Computed values

Crystal  Space group  System  experimental value  Theory  Result
Ti4AuAsN2  #187  -  -  r²SCAN  unit cell dimension a 3.104 Å; length of lattice vector c 12.55 Å; volumetric mass density 7.791 g/cm³; average nearest-neighbor distance 2.254 Å
α-AuO2F6  -  -  a = 4.935, b = 4.98, c = 5.013 Å (single crystal, 151 K, single-crystal X-ray diffraction, on the paper's own axes)  r2SCAN+D3(BJ)  unit cell dimension a 4.982 Å; b-axis lattice constant 5.022 Å; length of lattice vector c 5.103 Å; volumetric mass density 4.843 g/cm³; average nearest-neighbor distance 1.736 Å; minimum first-shell distance around O 1.135 Å
TaWGe2Si2  #12  -  -  r²SCAN  unit cell dimension a 8.780 Å; b-axis lattice constant 3.299 Å; length of lattice vector c 6.591 Å; volumetric mass density 10.63 g/cm³; average nearest-neighbor distance 2.681 Å; cell angle beta (conventional cell) 112.1 deg
Ti3VAl2C2  P3m1  -  -  r²SCAN  unit cell dimension a 3.006 Å; length of lattice vector c 13.58 Å; volumetric mass density 4.258 g/cm³; average nearest-neighbor distance 2.259 Å
HgMn3S2Te2  Cm  -  -  PBEsol  unit cell dimension a 26.73 Å; b-axis lattice constant 4.134 Å; length of lattice vector c 7.064 Å; volumetric mass density 5.834 g/cm³; average nearest-neighbor distance 2.455 Å; cell angle beta (conventional cell) 93.06 deg
AlBN2  Pm  +2% uniaxial strain along [100]  -  r2SCAN+rVV10  unit cell dimension a 3.189 Å; b-axis lattice constant 2.782 Å; length of lattice vector c 4.433 Å; volumetric mass density 2.848 g/cm³; average nearest-neighbor distance 1.528 Å; minimum first-shell distance around N 1.369 Å
BaBeSiO4  #8  -  -  HSE06  unit cell dimension a 8.808 Å; b-axis lattice constant 5.236 Å; length of lattice vector c 5.032 Å; volumetric mass density 4.141 g/cm³; average nearest-neighbor distance 1.769 Å; cell angle beta (conventional cell) 124.5 deg
MnCoAs4  #10  -  -  PBEsol  unit cell dimension a 5.263 Å; b-axis lattice constant 2.865 Å; length of lattice vector c 5.951 Å; volumetric mass density 7.652 g/cm³; average nearest-neighbor distance 2.355 Å; average distance from Co to its 6 nearest neighbors 2.359 Å
GaGe2Sb  #122  under 1.5 GPa pressure  -  r²SCAN  unit cell dimension a 5.870 Å; length of lattice vector c 11.79 Å; volumetric mass density 5.506 g/cm³; average nearest-neighbor distance 2.499 Å; minimum first-shell distance around Sb 2.650 Å; largest Sb–ligand distance in the first coordination shell 2.650 Å
BaGe3Si  #107  -  -  r²SCAN  unit cell dimension a 4.690 Å; length of lattice vector c 10.85 Å; average distance from the Ge site to the atoms in its nearest-neighbour shell 2.654 Å
Rb4SSe  #123  +1% (001) biaxial strain  -  r²SCAN  unit cell dimension a 5.645 Å; length of lattice vector c 7.861 Å; volumetric mass density 3.003 g/cm³; average nearest-neighbor distance 3.419 Å; minimum first-shell distance around Rb 3.409 Å; largest Rb–ligand distance in the first coordination shell 4.038 Å
Zr5MoN6  P-6m2  -  -  r²SCAN  unit cell dimension a 3.131 Å; length of lattice vector c 16.51 Å; volumetric mass density 7.536 g/cm³; average nearest-neighbor distance 2.253 Å
SrAl2Te4  I422  -1.5% biaxial strain in the (001) plane  -  r²SCAN  unit cell dimension a 8.275 Å; length of lattice vector c 6.759 Å; volumetric mass density 4.679 g/cm³; average nearest-neighbor distance 2.755 Å; minimum first-shell distance around Sr 3.498 Å; largest Sr–ligand distance in the first coordination shell 3.498 Å
half-Heusler TaFeSb  -  -  a = 5.938 Å (cubic half-Heusler, ceramic, powder XRD)  r²SCAN  unit cell dimension a 5.916 Å; volumetric mass density 11.50 g/cm³; average nearest-neighbor distance 2.562 Å; minimum first-shell distance around Fe 2.562 Å; largest Fe–ligand distance in the first coordination shell 2.562 Å
V3C2N  #71  +1% (001) biaxial strain  -  r²SCAN  unit cell dimension a 2.949 Å; b-axis lattice constant 4.161 Å; length of lattice vector c 8.737 Å; volumetric mass density 5.912 g/cm³; average nearest-neighbor distance 2.048 Å; minimum first-shell distance around C 2.034 Å
Zn2Ga3AlO8  #166  -  -  r²SCAN  unit cell dimension a 5.862 Å; length of lattice vector c 14.24 Å; volumetric mass density 5.817 g/cm³; average nearest-neighbor distance 1.947 Å
La3FeSb  #99  -  -  PBEsol  unit cell dimension a 5.179 Å; length of lattice vector c 5.105 Å; volumetric mass density 7.206 g/cm³
scheelite-type LuVO4  I41/a  -  LuVO4 (zircon-type, I41/amd): density = 6.266 g/cm³ (single crystal, 296 K, X-ray density, single-crystal X-ray diffraction)  HSE06  unit cell dimension a 4.970 Å; length of lattice vector c 11.05 Å; volumetric mass density 7.054 g/cm³; average nearest-neighbor distance 1.810 Å; minimum first-shell distance around V 1.710 Å; largest V–ligand distance in the first coordination shell 1.710 Å
RbNaMgO2  #15  -  -  r²SCAN  unit cell dimension a 6.738 Å; b-axis lattice constant 10.09 Å; length of lattice vector c 5.498 Å; volumetric mass density 3.460 g/cm³; average nearest-neighbor distance 2.235 Å; cell angle beta (conventional cell) 122.2 deg
rhombohedral perovskite LaCuO3  -  uniaxial strain ∥ [0001]: +2.4%  unstrained LaCuO3 (R-3c): a = 5.499, c = 13.217 Å (diffraction)  r²SCAN  unit cell dimension a 5.446 Å; length of lattice vector c 13.49 Å; volumetric mass density 7.201 g/cm³; average nearest-neighbor distance 2.054 Å; minimum first-shell distance around Cu 1.948 Å; largest Cu–ligand distance in the first coordination shell 1.948 Å
CaIn2SnO6  #146  under 12 GPa pressure  -  HSE06  unit cell dimension a 5.427 Å; length of lattice vector c 14.27 Å; volumetric mass density 6.632 g/cm³; average nearest-neighbor distance 2.065 Å; minimum first-shell distance around Ca 2.197 Å; largest Ca–ligand distance in the first coordination shell 2.375 Å
Si4Ge3Sn  P3m1  -  -  r²SCAN  unit cell dimension a 3.996 Å; length of lattice vector c 13.18 Å; volumetric mass density 4.092 g/cm³; average nearest-neighbor distance 2.416 Å
PtNiAgAl3  #99  -  -  r²SCAN  unit cell dimension a 2.950 Å; length of lattice vector c 9.727 Å; volumetric mass density 8.681 g/cm³; average nearest-neighbor distance 2.586 Å; average distance from Ag to its 14 nearest neighbors 2.923 Å
RbPtO6Cl  #149  uniaxial strain ∥ [0001]: +0.5%  -  r²SCAN  unit cell dimension a 4.894 Å; length of lattice vector c 6.379 Å; volumetric mass density 5.169 g/cm³; average nearest-neighbor distance 1.869 Å; minimum first-shell distance around Pt 1.985 Å; largest Pt–ligand distance in the first coordination shell 1.985 Å